DFT results

compound & space group & case & method & remark & result & experiment \\
\hline
GeSi$_{5}$N$_{8}$ & Pm & oxygen dopant on a nitrogen site (site 3 of 8), 1-in-16 replacement & PBEsol & - & unit-cell parameter a 7.806 Å; cell parameter along the b axis 2.932 Å; length of lattice vector c 7.753 Å; average nearest-neighbor distance at the 3-coordinate dopant site 1.867 Å; atomic volume change ΔΩ/Ω$_{0}$ 1.958 % & - \\
Mg$_{2}$Si & Fm$\bar{3}$m & neutral magnesium-on-silicon antisite defect, 24-atom simulation cell, Si-rich chemical potentials & PET-OMat-S (machine-learned potential) & - & ΔE$_{f}$ 2.5 eV & - \\
InGaSe$_{2}$ & R3m & sheet, number of layers: 2 & PBE+D3(BJ) & doubtful & ionisation energy 5.7 eV & - \\
MgZn$_{4}$S$_{3}$Se$_{2}$ & R3m & - & PBE & - & unit-cell parameter a 3.967 Å; length of lattice vector c 48.66 Å & - \\
MgCdZn$_{6}$O$_{8}$ & Pm & - & SevenNet-0 (machine-learned potential) & - & formation energy per atom -1.6 eV per atom & - \\
SnPtSSe3 & P3m1 & As substituting for Se (site 1 of 3), 1 in 12 & LDA & doubtful: it includes the strain energy of another functional's geometry & ΔE$_{sub}$ 0.4 eV & - \\
Ga$_{3}$PAsSb & P3m1 & (11$\bar{2}$0) slab, 4.1 Å thick & PBE & - & calculated E$_{g}$ 1.4 eV & - \\
ScSbSTe$_{2}$ & R3m & - & r2SCAN+rVV10 & - & formation energy per atom -0.9 eV per atom & - \\
Al$_{2}$Cu & P$\bar{3}$m1 & - & r2SCAN & - & DOS near E$_{F}$ (about ±0.2 eV) 0.251 states/eV per atom; ⟨v$_{F}$⟩ 9.675 10⁵ m/s & - \\
layered LiCoO2 & R-3m & Cr substituting for Co, under +2% of biaxial strain in the (0001) plane, 1 in 13 & PBE & - & unit-cell parameter a 2.905 Å; length of lattice vector c 13.93 Å; average nearest-neighbor distance at the 6-coordinate dopant site 1.996 Å; atomic volume change ΔΩ/Ω$_{0}$ 0.458 % & - \\
cubic BAs & F-43m & (110) surface, 8.5 Å film & PBE & - & ionisation energy 5.2 eV & - \\
MoGe & P6/mmm & - & PBE & - & cell volume per atom 18 Å^3/atom & - \\
BaSrBi & Imm2 & (010) slab, 10.4 Å thick & PBE+D3 & doubtful: it includes the strain energy of another functional's geometry & γ$_{surf}$ 0.5 J/m2 & - \\
NiFe & R$\bar{3}$m & neutral iron-on-nickel antisite defect, 32-atom simulation cell, Ni-rich chemical potentials & r2SCAN & doubtful: it includes the strain energy of another functional's geometry & ΔE$_{f}$ 0.0 eV & - \\
HfSiO$_{4}$ & Fmmm & - & PBE & doubtful: it includes the strain energy of another functional's geometry & formation energy per atom -3.1 eV per atom & HfSiO4 (I41/amd): formation enthalpy -2050 kJ/mol (powder, 298 K, drop solution calorimetry) \\
TiIr$_{3}$O$_{8}$ & P2/m & neutral missing iridium atom (site 1 of 2), 24-atom supercell & PBE & - & mean outward NN displacement Δr around the defect 0.160 Å; maximum host-atom displacement 0.244 Å & - \\
PtSn$_{4}$ & Ccce & - & LDA & - & DOS near E$_{F}$ (about ±0.2 eV) 0.310 states/eV per atom & - \\
NbW$_{2}$MoSe$_{8}$ & Pmm2 & phosphorus dopant on a selenium site (site 1 of 4), 1-in-16 replacement & PBE+D3(BJ) & doubtful & DOS near E$_{F}$ (about ±0.4 eV) 0.378 states/eV per atom & - \\
MoNi$_{3}$ & Pmmn & (100) slab, 8.5 Å thick & PBE & - & ⟨d$_{NN}$⟩ 2.484 Å; film thickness (nucleus to nucleus) 6.299 Å; shortest interatomic distance d$_{min}$ 2.456 Å & - \\
Hf$_{2}$ZrSe$_{6}$ & P$\bar{3}$1m & sheet, number of layers: 4 & optB88-vdW & - & conduction band minimum below the vacuum level 5.4 eV & - \\
LiGeTaO$_{5}$ & Pnma & - & SevenNet-l3i5 (machine-learned potential) & - & isotropic shear modulus μ (Hill approximation) 48.66 GPa; VRH-averaged elastic modulus E 126.0 GPa; highest Gamma-point phonon wavenumber of the calculated cell 919.2 cm-1 & - \\
BaSrNb2O6 & I4/mmm & - & LDA & - & DOS near E$_{F}$ (about ±0.4 eV) 0.234 states/eV per atom & - \\
SiGe & P1 & neutral missing germanium atom (site 3 of 4), 32-atom simulation cell, Ge-rich chemical potentials & PBE & doubtful: it includes the strain energy of another functional's geometry & ΔE$_{f}$ 2.5 eV & - \\
NaBi & P4/mmm & (110) surface, 14.4 Å film & r2SCAN & doubtful & DOS near E$_{F}$ (about ±0.2 eV) 0.415 states/eV per atom & - \\
Ta$_{2}$W & P4/mmm & neutral missing tantalum atom (next to 8 W), 24-atom simulation cell, W-rich chemical potentials & MACE-MPA-0 (machine-learned potential) & - & ΔE$_{f}$ 4.5 eV & - \\
rutile VO$_{2}$ & P4$_{2}$/mnm & (100) slab, 4.6 Å thick & SevenNet-0 (machine-learned potential) & - & γ$_{surf}$ 0.6 J/m2 & - \\
ReSSe & R3m & - & PBE+D3(BJ) & - & DOS near E$_{F}$ (about ±0.2 eV) 0.687 states/eV per atom; ⟨v$_{F}$⟩ 3.537 10⁵ m/s & - \\
Ga$_{3}$Al$_{3}$P$_{4}$Sb$_{2}$ & Pmm2 & - & PBEsol & - & isotropic shear modulus μ (Hill approximation) 41.24 GPa; VRH-averaged elastic modulus E 104.0 GPa; Poisson's ratio (Voigt–Reuss–Hill average) 0.261; estimated Vickers hardness (empirical correlation) 6.227 GPa & - \\
Mg$_{3}$P$_{2}$ & Pn$\bar{3}$m & (111) slab, 7.0 Å thick & PBE+D3 & - & conduction band minimum below the vacuum level 2.5 eV & - \\
CdZnTe2 & R3m & (11-20) surface, 9.0 Å film & PBE & - & conduction band minimum below the vacuum level 3.8 eV & - \\
HgTe & F-43m & - & LDA & doubtful & isotropic shear modulus μ (Hill approximation) 12.22 GPa; VRH-averaged elastic modulus E 33.77 GPa; elastic tensor component C$_{11}$ 56.02 GPa; elastic tensor component C$_{12}$ 43.07 GPa; elastic tensor component C$_{44}$ 18.69 GPa; Poisson's ratio (Voigt–Reuss–Hill average) 0.381 & shear modulus 14.7 GPa, Young's modulus 39.4 GPa (290 K, Hill average from single-crystal stiffnesses), C11 54.8 GPa (zincblende, 290 K), C12 38.1 GPa (zincblende, 290 K), C44 20.4 GPa (single crystal, 290 K), Poisson's ratio 0.35 (290 K, Hill average from single-crystal stiffnesses) \\
Ga2Al2AsP3 & Fmm2 & Sn substituting for Al, 1 in 8 & PBEsol & - & unit-cell parameter a 7.815 Å; cell parameter along the b axis 7.897 Å; length of lattice vector c 10.99 Å; average nearest-neighbor distance at the 4-coordinate dopant site 2.560 Å; atomic volume change ΔΩ/Ω$_{0}$ 1.525 % & - \\